Simulation summary

Ga4SnS7 (Pc) / r2SCAN meta-GGA / volume: 23.5 Å³/atom; vs measured: volume 22.91 Å³/atom (293 K, diffraction)
AuSiP (R3m) / r2SCAN meta-GGA / volume: 20.3 Å³/atom
chalcopyrite AgAlS2 (I-42d) / r2SCAN meta-GGA / volume: 21.2 Å³/atom; vs measured: volume 20.80 Å³/atom (diffraction)
PdB12S11O54 (P1) / r2SCAN+rVV10 / volume: 10.6 Å³/atom